{"compound": "La3YO6", "space_group": "P3m1, No. 156", "system": "(11-20) surface, d_slab = 5.8 Å", "method": "SevenNet-0+D3(BJ) (machine-learned potential)", "specific surface energy [J m-2]": 1.31}
{"compound": "PdNi3Si4", "space_group": "Pm, No. 6", "system": "Zn-on-Ni substitution (site 3 of 3), 8.33% Zn doping", "method": "DFT (PBEsol)", "length of lattice vector a [Å]": 5.247, "b lattice parameter [Å]": 3.413, "cell length c [Å]": 5.680, "average of the 10 shortest interatomic distances from the doping site [Å]": 2.579, "change in average atomic volume [%]": 1.555}
{"compound": "Pb2ZrTiO6", "space_group": "I4mm", "system": "F substituting for O (site 2 of 3), 16.7% F", "method": "WC", "remark": "doubtful: the moment doesn't fit the electron count, so bands are partly filled on this k-mesh", "total magnetic moment per cell [Bohr magnetons]": 0.855, "largest on-site spin moment [Bohr magnetons]": 0.550}
{"compound": "4H-Ge", "system": "(0001) surface, 19.7 Å layer with hydrogen surface passivation", "method": "DFT (PBEsol)", "surface energy γ relative to the bulk crystal and gas-phase H2 [J m-2]": 0.267}
{"compound": "tetragonal MoB", "system": "(110) surface, d_slab = 5.5 Å", "method": "PET-OMAD-S (machine-learned potential)", "specific surface energy [J m-2]": 2.96}
{"compound": "PbGeO3", "space_group": "R-3c, No. 167", "system": "neutral antisite Pb on the Ge sublattice, 40-atom host supercell", "method": "DFT (PBEsol)", "mean radial displacement of the defect's first coordination shell (positive outward) [Å]": 0.141, "largest host-atom relaxation distance [Å]": 0.275}
{"compound": "orthorhombic Cd2SnO4", "method": "PBE+D3(BJ)", "calculated energy band gap [eV]": 0.48}
{"compound": "LiGaS2", "space_group": "I-42d", "system": "(110) surface, 6.0 Å film", "method": "DFT (PBE)", "mean distance to the closest neighbouring atom [Å]": 2.280, "z_max − z_min of the slab's atomic positions [Å]": 4.423, "shortest interatomic distance [Å]": 2.168}
{"compound": "ordered BaZn0.5Cd0.5OSe", "space_group": "Pm, No. 6", "method": "DFT (r2SCAN)", "remark": "doubtful: the cell and its end members may not have kept one structure", "formation energy referenced to the Pm phases of BaZnOSe and BaCdOSe [meV per atom]": 14.93}
{"compound": "Ag3W", "space_group": "Fm-3m, No. 225", "method": "SevenNet-0 (machine-learned potential)", "remark": "doubtful: the cell and its end members may not have kept one structure", "enthalpy of mixing ΔH_mix with respect to pure Im-3m tungsten and Im-3m silver [meV per atom]": 796.3}
{"compound": "TiSn3S4Te2Se2", "space_group": "Cm, No. 8", "method": "PBE+rVV10L", "remark": "doubtful: it includes the strain energy of another functional's geometry", "heat of formation [eV per atom]": -0.51}
{"compound": "SbAs", "space_group": "R3m, No. 160", "system": "(11-20) surface, d_slab = 6.1 Å", "method": "DFT (r2SCAN)", "calculated direct gap Eg,dir [eV]": 0.955}
{"compound": "CrSiS3", "system": "isolated sheet", "method": "DFT-LDA", "remark": "not the ground state", "largest on-site spin moment [Bohr magnetons]": 3.257}
{"compound": "L12 TiNi3", "space_group": "Pm-3m", "system": "(111) surface, 4.1 Å film", "method": "MACE-MPA-0 (machine-learned potential)", "specific surface energy [J m-2]": 1.76}
{"compound": "CuO", "space_group": "P42/mmc, No. 131", "system": "(101) surface, d_slab = 5.1 Å", "method": "DFT (PBE)", "electronic DOS in a window of about ±0.2 eV centered on the Fermi energy [states/eV per atom]": 0.710}
{"compound": "AlB2-type ZrB2", "method": "PET-OMat-S (machine-learned potential)", "V/N [A^3/atom]": 10.3, "measured": "volume 10.18 Å³/atom (diffraction)"}
{"compound": "WSSe", "space_group": "P-3m1, No. 164", "system": "isolated sheet, 1-layer-thick film", "method": "DFT (r2SCAN)", "remark": "doubtful", "EA [eV]": 4.16}
{"compound": "Si3Ge", "space_group": "Cc", "system": "(010) surface, 10.1 Å film, hydrogen-capped", "method": "DFT (PBE)", "film thickness t between the outermost non-hydrogen atom centers [Å]": 8.006, "minimum pair distance r_min (H atoms omitted) [Å]": 2.319}
{"compound": "MgLa2GeO6", "space_group": "Pmm2", "method": "LAK", "calculated largest spacing between adjacent energy levels near the Fermi level [eV]": 4.142, "calculated electronic gap between occupied and empty levels [eV]": 4.142}
{"compound": "ordered As2S1.5Se1.5", "space_group": "Cm, No. 8", "method": "PBE0@PBE", "calculated energy band gap [eV]": 1.87, "measured": "As2S1.5Se1.5 (amorphous): optical gap 2.0 eV"}
{"compound": "thenardite (Na2SO4)", "space_group": "Fddd, No. 70", "system": "vanadium-on-S substitution, 25% V doping", "method": "DFT-LDA", "length of lattice vector a [Å]": 5.885, "b lattice parameter [Å]": 9.615, "cell length c [Å]": 12.17, "average of the 4 shortest interatomic distances from the doping site [Å]": 1.699, "change in average atomic volume [%]": 3.144}
{"compound": "CuCrHfSe4", "space_group": "P2/m, No. 10", "system": "neutral Se self-interstitial, 28-atom supercell, elemental reference states", "method": "SevenNet-0 (machine-learned potential)", "ΔEf [eV]": 1.68}
{"compound": "α-PbF2", "method": "MACE-MPA-0 (machine-learned potential)", "V/N [A^3/atom]": 16.9, "measured": "volume 15.91 Å³/atom (diffraction)"}
{"compound": "GaAl5PAs5", "space_group": "Pm, No. 6", "system": "neutral F in an interstitial position, 24-atom supercell, elemental reference states", "method": "PET-MAD-S 1.6 (machine-learned potential)", "ΔEf [eV]": -2.65}
{"compound": "ordered SnPb3Se2.5TeS0.5", "space_group": "Pm, No. 6", "method": "DFT (r2SCAN)", "remark": "doubtful: it includes the strain energy of another functional's geometry", "heat of formation [eV per atom]": -0.54}
{"compound": "ZrVZn", "space_group": "Imma, No. 74", "method": "PET-OMat-S (machine-learned potential)", "bulk modulus K [GPa]": 115}
{"compound": "hexagonal GaN", "system": "(10-10) surface, d_slab = 13.9 Å", "method": "revPBE", "remark": "doubtful: it includes the strain energy of another functional's geometry", "specific surface energy [J m-2]": 1.54}
{"compound": "Ta4Nb2CN2", "space_group": "P1", "method": "MACE-MPA-0 (machine-learned potential)", "arithmetic mean of the Voigt and Reuss shear moduli [GPa]": 106.5, "Hill-averaged Young's modulus [GPa]": 283.5, "highest Gamma-point phonon wavenumber of the calculated cell [cm^-1]": 624.9, "formation energy referenced to the Cm phases of Ta4Nb2N3 and Ta4Nb2C3 [meV per atom]": 11.00, "ν (Hill average)": 0.331, "polycrystalline longitudinal sound velocity [km/s]": 5.761}
{"compound": "Ga2SeS", "space_group": "Pmn21", "system": "(100) surface, 5.6 Å film", "method": "DFT-LDA", "EA [eV]": 5.24}
{"compound": "NbTiN2", "space_group": "P4/mmm", "method": "MACE-MPA-0 (machine-learned potential)", "V/N [A^3/atom]": 10.3}
{"compound": "Y2Pt2BiSb", "space_group": "R3m, No. 160", "system": "(11-20) surface, d_slab = 7.1 Å", "method": "PET-OMat-S (machine-learned potential)", "specific surface energy [J m-2]": 1.03}
{"compound": "CdScInO4", "space_group": "R3m, No. 160", "system": "(11-20) surface, d_slab = 5.2 Å", "method": "DFT (PBE)", "mean distance to the closest neighbouring atom [Å]": 2.057, "z_max − z_min of the slab's atomic positions [Å]": 3.857, "shortest interatomic distance [Å]": 1.894}